Task: estimate the hybrid DFT (HSE06) result for LiTlFeBr4 (space group I-4).
Answer: theoretical lowest direct bandgap 3.62 eV and theoretical E_g (with SOC) 3.53 eV

Task: estimate the DFT (r2SCAN) result for BiO2 (space group Pmc2_1).
Answer: theoretical lowest direct bandgap 1.37 eV and theoretical E_g (with SOC) 0.99 eV
In experiments on BiO2 (C2/c), the optical gap is 2.0 eV (at an unstated temperature) and the band gap is 2.0 eV (powder).

Task: estimate the hybrid DFT (HSE06) result for Rb2KWF6 (space group Fm-3m).
Answer: theoretical lowest direct bandgap 2.70 eV

Q: What does DFT (r2SCAN) give for Gd4NCl5 (space group C2/m)?
A: The theoretical lowest direct bandgap is 0.32 eV.

Task: estimate the hybrid DFT (HSE06) result for Rb2CoPu3O12 (space group R-3m).
Answer: theoretical lowest direct bandgap 2.31 eV

Task: estimate the DFT (r2SCAN) result for La2YSbO7 (space group Imma).
Answer: theoretical lowest direct bandgap 3.74 eV and theoretical E_g (with SOC) 3.55 eV

Task: estimate the hybrid DFT (HSE06) result for GaIn2TlF6 (space group R-3).
Answer: theoretical lowest direct bandgap 3.67 eV, theoretical E_g (with SOC) 3.32 eV and theoretical lowest direct bandgap including spin-orbit interaction 3.56 eV

Q: What does hybrid DFT (HSE06) give for HgCaF6 (space group R-3)?
A: The theoretical lowest direct bandgap is 3.23 eV and the theoretical E_g (with SOC) is 2.39 eV.

Task: estimate the r2SCAN+rVV10 result for C6H16N2O6 (space group P2_1).
Answer: theoretical lowest direct bandgap 4.20 eV

Q: What does hybrid DFT (HSE06) give for KLiFeBr5 (space group C2/c)?
A: The theoretical lowest direct bandgap is 2.48 eV.

Q: What does hybrid DFT (HSE06) give for V2SiTe4 (space group P21/c)?
A: The theoretical lowest direct bandgap is 1.26 eV and the theoretical E_g (with SOC) is 1.18 eV.

Task: estimate the hybrid DFT (HSE06) result for NO2SbF6 (space group Cmmm).
Answer: theoretical lowest direct bandgap 6.16 eV, theoretical E_g (with SOC) 6.08 eV and theoretical lowest direct bandgap including spin-orbit interaction 6.16 eV

Q: What does hybrid DFT (HSE06) give for Pb4EuSb3O13 (space group Cm)?
A: The theoretical lowest direct bandgap is 2.86 eV.

Q: What does hybrid DFT (HSE06) give for C10H6N2O6Re2 (space group P2_1/m)?
A: The theoretical lowest direct bandgap is 2.84 eV, the theoretical E_g (with SOC) is 2.76 eV and the theoretical lowest direct bandgap including spin-orbit interaction is 2.77 eV.

Q: What does r2SCAN+rVV10 give for Cu2SrCs2Cl6 (space group C2/m)?
A: The theoretical lowest direct bandgap is 2.88 eV.

Task: estimate the hybrid DFT (HSE06) result for TiLaRbO4 (space group P4/nmm).
Answer: theoretical lowest direct bandgap 4.21 eV and theoretical E_g (with SOC) 4.05 eV

Task: estimate the hybrid DFT (HSE06) result for C12H10Cl2Cu2N2 (space group P21/c).
Answer: theoretical lowest direct bandgap 1.87 eV and theoretical E_g (with SOC) 1.81 eV

Q: What does hybrid DFT (HSE06) give for CuSr2F8 (space group P-1)?
A: The theoretical lowest direct bandgap is 2.99 eV.

Task: estimate the hybrid DFT (HSE06) result for PdTlPS4 (space group I4/mcm).
Answer: theoretical lowest direct bandgap 2.33 eV, theoretical E_g (with SOC) 1.89 eV and theoretical lowest direct bandgap including spin-orbit interaction 2.29 eV

Task: estimate the hybrid DFT (HSE06) result for HgKRbO2 (space group I4mm).
Answer: theoretical lowest direct bandgap 3.68 eV, theoretical E_g (with SOC) 3.40 eV and theoretical lowest direct bandgap including spin-orbit interaction 3.67 eV

Q: What does hybrid DFT (HSE06) give for BaZrTeO6 (space group P-31c)?
A: The theoretical lowest direct bandgap is 4.62 eV, the theoretical E_g (with SOC) is 4.61 eV and the theoretical lowest direct bandgap including spin-orbit interaction is 4.61 eV.

Task: estimate the GW (G0W0 from r2SCAN) result for Sn2Cd2SbP3 (space group C2).
Answer: theoretical lowest direct bandgap 0.75 eV, Z factor at the valence band edge 0.74, QP renormalization factor Z_CBM 0.75, theoretical E_g (with SOC) 0.70 eV and theoretical lowest direct bandgap including spin-orbit interaction 0.70 eV

Q: What does r2SCAN+U give for Cs2NpF6 (space group P-3m1)?
A: The theoretical lowest direct bandgap is 2.89 eV and the theoretical E_g (with SOC) is 2.72 eV.

Q: What does hybrid DFT (HSE06) give for WSi2O6 (space group C2/c)?
A: The theoretical lowest direct bandgap is 1.72 eV.

Q: What does hybrid DFT (HSE06) give for AlTe (space group C2/m)?
A: The theoretical lowest direct bandgap is 2.31 eV, the theoretical E_g (with SOC) is 2.09 eV and the theoretical lowest direct bandgap including spin-orbit interaction is 2.25 eV.

Q: What does hybrid DFT (HSE06) give for PuTlGeO5 (space group P-1)?
A: The theoretical lowest direct bandgap is 1.98 eV.

Q: What does r2SCAN+U give for CoBiSr2O6 (space group I4/m)?
A: The theoretical lowest direct bandgap is 1.03 eV and the theoretical E_g (with SOC) is 1.03 eV.

Task: estimate the r2SCAN+U result for PuAcNa2O6 (space group P2_1/c).
Answer: theoretical lowest direct bandgap 2.25 eV and theoretical E_g (with SOC) 1.70 eV

Q: What does hybrid DFT (HSE06) give for Cu2Ho2O5 (space group Pna2_1) (remark: 4f levels left out)?
A: The theoretical lowest direct bandgap is 3.65 eV.

Task: estimate the hybrid DFT (HSE06) result for NiCuLi2O4 (space group C2/c).
Answer: theoretical lowest direct bandgap 2.41 eV

Task: estimate the hybrid DFT (HSE06) result for Cs4GeCl6 (space group R-3c).
Answer: theoretical lowest direct bandgap 4.74 eV and theoretical E_g (with SOC) 4.73 eV

Q: What does hybrid DFT (HSE06) give for InRbTe (space group Cmcm)?
A: The theoretical lowest direct bandgap is 0.25 eV, the theoretical E_g (with SOC) is 0.18 eV and the theoretical lowest direct bandgap including spin-orbit interaction is 0.22 eV.